According to DFT-r2SCAN, layered perovskite NaLaTiO4 has a shear elastic modulus of 55 GPa and a Young's modulus of elasticity of 144 GPa.

According to r2SCAN+rVV10, AgSnSe2 (R-3m) has a mass per unit volume of 7.04 g/cm^3, a ΔE vs. competing phases of -14 meV/atom, a cohesive energy (E_coh) of 3.37 eV per atom and a density of states at the Fermi level of 0.23 per eV per atom. Measurements on AgSnSe2 (cubic, Fm-3m) find a density of 6.98 g/cm³ (X-ray density).

According to DFT-r2SCAN, Mn2B3 (Cmcm, #63) has an atomic volume of 8.2 Å³ per atom.

According to Boltzmann equation in r2SCAN+rVV10, with Ag's mass set to 63.5, AgPN2 (I-42d, #122) (temperature: 300, mass of: Ag, mass: 63.5) has a wave-like tunneling fraction of the lattice thermal conductivity at room temperature from the Boltzmann transport equation in r2SCAN with the mass of one element altered of 3.00 %, a relative weight of four-phonon processes in the scattering of heat-conducting phonons at room temperature after changing the mass of one atomic species (r2SCAN Boltzmann transport) of 15.0 %, a phonon MFP at 50% κL accumulation at room temperature from the r2SCAN BTE with the atomic mass of one element modified of 119.1 nm, an a-axis lattice thermal conductivity κ_lat at room temperature with mass substitution on one element (r2SCAN, phonon BTE) of 14.12 W m-1 K-1, a b-axis lattice thermal conductivity at room temperature (BTE, r2SCAN) with the atomic mass of one element changed of 14.12 W m-1 K-1 and a phonon thermal conductivity in the c direction at room temperature from the BTE with r2SCAN force constants and one element assigned a different mass of 14.16 W m-1 K-1.

At the DFT-r2SCAN level, tetragonal beta-bismuth oxide (101) shows an E_vac − E_VBM of 5.00 eV.

At the DFT-r2SCAN level, wadeite-type Rb2TiSi3O9 shows a formation energy from the elements of -2.97 eV per atom.

At the DFT-HSE06 level, Ba6AgO2 (C2/c) shows a magnetic moment per atom of 0.00 μB per atom.

At the DFT-r2SCAN level, HfCo2Si2 (I4/mmm) shows a formation energy from the elements of -0.69 eV per atom.

According to r2SCAN+rVV10, AgHg2GaTe4 (I-42m, #121) has an atomic volume of 32.5 Å³ per atom.

At the the filling of voids (a learned potential's choice of filling) level, ScVO2(SeO3)2 (P2_1/c, #14) (element: Li) shows a number of Li atoms inserted per formula unit of 1.

According to DFT-r2SCAN, Ti6Si2B (P-62m, #189) has a r2SCAN electron-phonon resistivity at room temperature in the lowest-resistivity direction, including any SOC correction of 13.04 uOhm cm.

At the r2SCAN+rVV10 level, eta-diiron carbide (101) shows a vacuum work function of 4.34 eV.

According to DFT-r2SCAN, Gd6NiTe2 (P-62m, #189) has a formation energy from the elements of -0.79 eV per atom.

According to the bands' velocities (r2SCAN, with PBEsol's spin-orbit correction), Pt2Au (P-3m1) has a plasma frequency (r2SCAN, with any SOC correction) of 6.07 eV.

According to DFT-HSE06, GaAl3N4 (Pm, #6) has a calculated direct gap Eg^dir of 4.95 eV, a mass per unit volume of 4.04 g/cm^3 and a ΔE vs. competing phases of 4 meV/atom. When Al0.75Ga0.25N (alloy, wurtzite, P63mc) is measured, the band gap is 5.25 eV (film, 300 K, deep-UV photoluminescence).

At the r2SCAN+rVV10 level, MgZnTeS (R3m, #160) shows a mass per unit volume of 4.06 g/cm^3, a ΔE vs. competing phases of 80 meV/atom and a cohesive energy (E_coh) of 3.31 eV per atom.

According to the bands' velocities (r2SCAN, with PBEsol's spin-orbit correction), BiSc3Te2 (Immm, #71) has a plasma energy ħω_p (r2SCAN) of 4.08 eV.

According to DFT-r2SCAN, Sc2Ir3Al (Cmmm, #65) has a plasma energy ħω_p (r2SCAN) of 2.01 eV, a phonon contribution to the resistivity at 77 K (Ziman formula, r2SCAN meta-GGA) of 0.73 uOhm cm, a r2SCAN Drude scattering time τ at room temperature of 247.5 fs, a temperature coefficient of the phonon-limited resistivity at room temperature of 0.377 % per K, a ratio of the largest to the smallest principal resistivity calculated with r2SCAN of 3.37 and a r2SCAN electron-phonon resistivity at room temperature in the lowest-resistivity direction of 2.63 uOhm cm.

At the r2SCAN+rVV10 level, the (110) surface of zinc-blende AlP (F-43m) shows an E_vac − E_VBM of 5.97 eV.

According to DFT-r2SCAN, MgAl2SiN4 (I-42m, #121) has a formation energy from the elements of -1.47 eV per atom.

At the PBE0 level, CsSrLaF6 (P-6) shows a calculated direct gap Eg^dir of 9.64 eV and a mass per unit volume of 5.21 g/cm^3.

At the DFT-r2SCAN level, the (001) surface of Sc4CSb2 (I4/mmm) shows a surface formation energy of 0.59 J m-2.

According to r2SCAN+rVV10, ι-Ce7O12 has a formation energy from the elements of -3.78 eV per atom.

According to DFT-PBEsol, Ti3SiO (Cmcm, #63) has an intrinsic resistivity at 300 K of 35.4 uOhm cm.